Simulation summary

When hexagonal RbBa(CO3)F in P-6m2 is calculated with G₀W₀@r2SCAN, the least direct gap by G0W0 from r2SCAN is 7.25 eV and the excess of the least direct gap over the band gap by G0W0 from r2SCAN is 0.00 eV.

We ran r2SCAN on trigonal Li3YN2 in P-3m1 and found that its density is 3.87 g/cm³, its energy above competing phases is 50 meV/atom and its cohesive energy is 3.97 eV/atom.

When orthorhombic CsZnGaS3 in Amm2 is calculated with r2SCAN, the density is 4.03 g/cm³, the energy above competing phases is 42 meV/atom and the cohesive energy is 3.44 eV/atom.

We ran r2SCAN on BeMoO4 in I-4 and found that its density is 2.44 g/cm³, its energy above competing phases is 13 meV/atom and its cohesive energy is 5.82 eV/atom.

We ran HSE06 on orthorhombic SrLu2S4 in Pnma and found that its theoretical band gap is 2.71 eV.

Measurements on OsSbS (P21/c) find a band gap of 1.2 eV (powder, 300 K, handbook value). When monoclinic OsSbS in P21/c is calculated with r2SCAN, the theoretical least direct gap is 1.44 eV.

When rhombohedral PbZr(BO3)2 in R-3 is calculated with r2SCAN, the density is 5.57 g/cm³, the energy above competing phases is 6 meV/atom and the cohesive energy is 6.50 eV/atom.

When orthorhombic RbCuO in Cmcm is calculated with r2SCAN+rVV10, the change of the mean refractive index with pressure is 28.00 10⁻³ per GPa, the largest stress-optic coefficient is 60.5 per TPa, the largest acousto-optic figure of merit for longitudinal sound is 201.85 10⁻¹⁵ s³/kg and the largest Brillouin figure n⁷p²/ρv is 1070.8 10⁻⁹ m² s/kg.

We ran r2SCAN+rVV10 on monoclinic CuBr2Cl5 in P2/c and found that its volume is 25.7 Å³ per atom.

We ran r2SCAN, from the Fermi surface on tetragonal TaNb2O3 in P42/mmc and found that its mean plasma frequency is 4.99 eV.

When tetragonal La4Ac2O6Te3 in I4/mmm is calculated with PBEsol, the formation energy is -3.03 eV per atom.

We ran PBEsol, harmonic on trigonal PbMgTeO6 in P312 (element: Te) and found that its lowest optical phonon at Γ (negative if imaginary) by PBEsol is 109 cm⁻¹, its highest phonon at Γ without the LO shift by PBEsol is 667 cm⁻¹, its lowest phonon among the waves that double the cell (negative if imaginary) by PBEsol is 67 cm⁻¹, its most imaginary phonon (negative, or 0 if there is none) by PBEsol is 0 cm⁻¹, its top of the phonon spectrum by PBEsol is 688 cm⁻¹ and its mean phonon frequency by PBEsol is 365 cm⁻¹.